DFT results

With r²SCAN, we obtain for monoclinic CuPtCo$_2$O$_4$ in P2/c, monoclinic (under 6 GPa pressure) a lattice parameter along the a axis of 6.047 Å, a lattice parameter b of 5.569 Å, a lattice parameter c of 4.829 Å, a theoretical density of 9.331 g/cm³, an average nearest-neighbor distance of 1.891 Å and a shortest Cu nearest-neighbour distance of 1.908 Å. Calculations on tetragonal V$_4$Ru$_3$Co in P4/mmm, tetragonal with GGA-PBEsol yield a lattice parameter along the a axis of 2.979 Å, a lattice parameter c of 11.45 Å, a theoretical density of 9.248 g/cm³ and an average nearest-neighbor distance of 2.534 Å. Calculations on monoclinic Y$_2$O$_3$ in C2/m, monoclinic (under 5 GPa pressure) with r²SCAN yield a lattice parameter along the a axis of 13.73 Å, a lattice parameter b of 3.466 Å, a lattice parameter c of 8.532 Å, a theoretical density of 5.622 g/cm³, an average nearest-neighbor distance of 2.216 Å and a shortest O nearest-neighbour distance of 2.159 Å. Experimentally, Y2O3 (C2/m) has a = 13.892, b = 3.494, c = 8.614 Å (synchrotron powder XRD, on the paper's own axes). Experimentally, Y2O3 (monoclinic, C2/m) at ambient pressure has a density of 5.43 g/cm³. With r²SCAN, we obtain for ε-Ag$_3$Sn a lattice parameter along the a axis of 4.819 Å, a lattice parameter b of 6.045 Å, a lattice parameter c of 5.170 Å, a theoretical density of 9.754 g/cm³, an average nearest-neighbor distance of 2.952 Å and a shortest Sn nearest-neighbour distance of 2.966 Å. When Ag3Sn (Pmmn) is measured, a = 4.78, b = 5.968, c = 5.184 Å (diffraction, on the paper's own axes) and the density is 9.93 g/cm³ (Cu3Ti type (oP8)). With r²SCAN, we obtain for monoclinic CdMnSe$_2$ in Cm, monoclinic a lattice parameter along the a axis of 7.324 Å, a lattice parameter b of 4.260 Å, a lattice parameter c of 7.343 Å, a theoretical density of 5.000 g/cm³, an average nearest-neighbor distance of 2.566 Å and an angle between the a and c axes of the conventional cell of 109.4 deg. With GGA-PBEsol, we obtain for tetragonal VHfS$_4$ in I-4, tetragonal (collinear AFM, moments changing sign from one (001) plane to the next) a lattice parameter along the a axis of 5.362 Å, a lattice parameter c of 10.04 Å, a theoretical density of 4.114 g/cm³ and an average nearest-neighbor distance of 2.226 Å. Calculations on Ni9GeSb2 in P4/mmm (-1% uniaxial strain along [001]) with r²SCAN yield a lattice parameter along the a axis of 3.661 Å, a lattice parameter c of 10.76 Å, a theoretical density of 9.720 g/cm³, an average nearest-neighbor distance of 2.537 Å, a shortest Sb nearest-neighbour distance of 2.589 Å and a longest center-to-vertex distance in the Sb coordination polyhedron of 2.605 Å. Calculations on Sc2HfTiRu2Co2 in P4mm with r²SCAN yield a lattice parameter along the a axis of 3.145 Å, a lattice parameter c of 12.58 Å, a theoretical density of 8.490 g/cm³, an average nearest-neighbor distance of 2.697 Å, a shortest Ti nearest-neighbour distance of 2.641 Å and a longest center-to-vertex distance in the Ti coordination polyhedron of 2.646 Å. Calculations on monoclinic SrLaAgSe$_3$ in C2/m, monoclinic (biaxial ε$_∥$ = -1.5%, (010) plane) with HSE yield a lattice parameter along the a axis of 18.54 Å, a lattice parameter b of 4.292 Å, a lattice parameter c of 8.589 Å, a theoretical density of 5.726 g/cm³, an average nearest-neighbor distance of 2.877 Å and a shortest Ag nearest-neighbour distance of 2.673 Å. Calculations on Cs2FeF6 in P-3m1 (spins ferromagnetic) with GGA-PBEsol yield a lattice parameter along the a axis of 6.080 Å, a lattice parameter c of 5.019 Å, a theoretical density of 4.502 g/cm³ and an average nearest-neighbor distance of 2.130 Å. Calculations on monoclinic FeCo$_3$Pt in P2$_1$/m, monoclinic (biaxial ε$_∥$ = -0.75%, (001) plane) with GGA-PBEsol yield a lattice parameter along the a axis of 5.633 Å, a lattice parameter b of 3.570 Å, a lattice parameter c of 5.759 Å, a theoretical density of 12.27 g/cm³, an average nearest-neighbor distance of 2.431 Å and a shortest Co nearest-neighbour distance of 2.392 Å. With r²SCAN, we obtain for orthorhombic MoRu$_5$ in Cmmm, orthorhombic (biaxial ε$_∥$ = -2%, (001) plane) a lattice parameter along the a axis of 3.736 Å, a lattice parameter b of 11.28 Å, a lattice parameter c of 3.896 Å, a theoretical density of 12.16 g/cm³, an average nearest-neighbor distance of 2.636 Å and a shortest Ru nearest-neighbour distance of 2.620 Å.